DFT results

- Au2SiTe5W (P-1, #2): r2SCAN+rVV10 mean atomic volume 27 A^3/atom
- Ag2ZnSnS3 (Ama2): r2SCAN+rVV10 mean atomic volume 21 A^3/atom
- Ba3Ge2Pb2Sn2 (P-1, #2): r2SCAN+rVV10 mean atomic volume 33 A^3/atom
- B3CoFe3 (I41/amd, #141): r²SCAN mean atomic volume 9 A^3/atom
- Nb4S5 (R3m, #160): r2SCAN+rVV10 mean atomic volume 17 A^3/atom
- AuBe (P213, #198): r²SCAN mean atomic volume 13 A^3/atom [experimental value: volume 12.71 Å³/atom (diffraction)]
- Pt2FeGa (I4/mmm): r²SCAN mean atomic volume 14 A^3/atom
- B3Mo2O9Sc (P-3c1, #165): r2SCAN+U mean atomic volume 10 A^3/atom
- CuIn2GeO6 (P21): r²SCAN mean atomic volume 11 A^3/atom
- HfO5Zn3 (Pca21, #29): r²SCAN mean atomic volume 12 A^3/atom
- AlFeH6Li (P312, #149): r²SCAN mean atomic volume 8 A^3/atom
- Se5Sn3 (P21/m, #11): r2SCAN+rVV10 mean atomic volume 27 A^3/atom
- AlCuSn2 (P-1, #2): r²SCAN mean atomic volume 24 A^3/atom
- La2FeRhTe6 (Cmcm): r2SCAN+rVV10 mean atomic volume 29 A^3/atom
- MgSi2Se5 (C2/m): r2SCAN+rVV10 mean atomic volume 26 A^3/atom
- Cs2Au2Sn (Fdd2): HSEsol mean atomic volume 36 A^3/atom
- CaHf2O5 (P21/c): r²SCAN mean atomic volume 11 A^3/atom
- Ba2CrN4Sc (C2/m, #12): r²SCAN mean atomic volume 18 A^3/atom
- In22Nb9Si4 (P4/mbm, #127), no spin: r²SCAN mean atomic volume 23 A^3/atom
- TiGe2O6 (C2/c): r²SCAN mean atomic volume 13 A^3/atom
- Ni3Fe2TeO9 (P3c1): r2SCAN+U mean atomic volume 10 A^3/atom
- P6S2Zn11 (I-43m, #217): r2SCAN+rVV10 mean atomic volume 18 A^3/atom
- Ru2SiSr (P21/m, #11): r²SCAN mean atomic volume 23 A^3/atom
- Co5In11Ni2 (F222, #22): r²SCAN mean atomic volume 18 A^3/atom
- RuGe2 (C2/m): r²SCAN mean atomic volume 16 A^3/atom
- Cu2HfNb (P4mm, #99): r²SCAN mean atomic volume 16 A^3/atom
- GeS5Sr2Zn (Pbca, #61): r²SCAN mean atomic volume 24 A^3/atom
- Mg9N2Te6 (Fm-3m, #225): r2SCAN+rVV10 mean atomic volume 25 A^3/atom
- KMoNbO6 (P41, #76): r2SCAN+rVV10 mean atomic volume 16 A^3/atom
- O5Ru2 (C2/c, #15): r2SCAN+rVV10 mean atomic volume 10 A^3/atom
- LiMo2N4Ni (Pbcm, #57): PBEsol mean atomic volume 9 A^3/atom
- Cu2O3Ta (P2/c, #13): r²SCAN mean atomic volume 12 A^3/atom